Simulation summary

Crystal	Symmetry	System	Functional	Remark	Result	lab value
Pb₃GeS₄	R3̄m, No. 166	on the lattice of Pb3SnS4	HSE06 hybrid DFT	-	computed energy gap 0.84 eV	-
manganese telluride MnTe	I4̄m2, No. 119	-	DFT-LDA	-	average volume per atom 28.5 Å³ per atom	MnTe (P63/mmc): volume 24.89 Å³/atom (diffraction)
Mg₂SiO₄	P3̄m1, No. 164	+1.5% biaxial strain in the (0001) plane	DFT (PBEsol)	-	energy relative to the unstrained structure 2.948 meV/atom; average in-plane stress (tensile positive) 3.277 GPa	-
tantalum tungsten molybdenum carbide Ta₂WMoC₄	P3m1, No. 156	-	HSE06 hybrid DFT	doubtful: it includes the strain energy of another functional's geometry	formation enthalpy -0.14 eV atom⁻¹	-
Ru-Pt-Ni compound RuPt₃Ni₂	P3m1, No. 156	on the lattice of RuCo3Ni2	HSE06 hybrid DFT	-	electronic DOS in a window of about ±0.2 eV centered on the Fermi energy 0.472 states/eV per atom; spin polarization ratio near the Fermi energy -9.41 %; largest local magnetic moment (spin contribution) 1.228 μB	-
In3AlAs2Sb2	Cmm2	-0.5% uniaxial strain along [010]	CAM-B3LYP	-	computed energy gap 2.81 eV	-
SrGeCl	R3̄m, No. 166	-	DFT (PBEsol)	-	bulk modulus 18 GPa	-
Ti₂CS	R3m, No. 160	-	r2SCAN meta-GGA	-	formation enthalpy -1.42 eV atom⁻¹	-
barium phosphide Ba₂P	I4/mmm, No. 139	-	DFT (PBEsol)	-	bulk modulus 31 GPa	-
La₂Ge₂Te	R3̄m, No. 166	-	GAM	-	electronic DOS in a window of about ±0.2 eV centered on the Fermi energy 0.529 states/eV per atom	-
zirconium tin sulfide ZrSnS₄	P2/m, No. 10	-	r2SCAN meta-GGA	-	computed energy gap 0.28 eV	-
Hg₂Ag₂P₂Se₃S₅	P1, No. 1	-	DFT (PBEsol)	-	conduction-band effective mass 0.19 m_e	-